Simulation summary

crystal	space group	system	theory	remark	theoretical lowest direct bandgap [eV]	experiment
BaPbZr$_{2}$O$_{6}$	Pmm2, #25	uniaxial [001] strain of -1.5%	rVV10	-	3.384	-
SrCaF$_{4}$	R-3m, #166	(0001) in-plane biaxial strain of +3%	DFT-PBEsol	-	6.892	-
ScAlO3	R3c	-0.8% biaxial strain in the (0001) plane	DFT-PBE	-	4.910	-
GeBi2Sb2Te7	P-3m1	-1.5% uniaxial strain along [11-20]	HSE06@PBE	doubtful: the step to a band edge, which was taken from another method's bands, may not hold here	0.399	-
rock-salt lithium hydride	-	uniaxial [110] strain of +3%	DFT (LDA)	-	2.624	-
Sn$_{2}$S$_{3}$O$_{12}$	R-3, #148	-	HSE06@PBE	-	4.240	-
AlB$_{3}$N$_{2}$P$_{2}$	Pmm2, #25	-	rev-vdW-DF2	-	1.297	-
Sc$_{2}$AlN$_{3}$	P4/mmm, #123	-	HSEsol	-	1.011	-
ZrCoBi	F-43m, #216	-	r2SCAN0	-	3.338	-
CaBa3O8	R-3	-	HSE06@PBE	-	4.602	-
h-BN	P63/mmc	-3% biaxial strain in the (0001) plane	HSE06@PBE	-	5.118	BN (hexagonal layered, P63/mmc): smallest direct gap 6.36 eV (film, 300 K, photocurrent excitation spectroscopy)
Na$_{6}$Cl$_{5}$I	Cmmm, #65	-	HSE03	-	5.567	-
Ba$_{3}$SrO$_{4}$	Pm-3m, #221	-	PBE0@PBE	-	4.410	-
Li$_{3}$PS$_{2}$Se$_{2}$	Fmm2, #42	uniaxial [001] strain of -4.5%	GW (G₀W₀@PBE)	-	3.159	-
cinnabar (mercury sulfide)	-	(10-10)-plane biaxial strain: -2.25%, cell clamped out of plane	HSE06@PBE	-	1.792	unstrained HgS (hexagonal, P3121): band gap 2.0 eV (300 K)
SiGe$_{5}$N$_{8}$	Cc, #9	-	DFT-PBE	-	2.930	-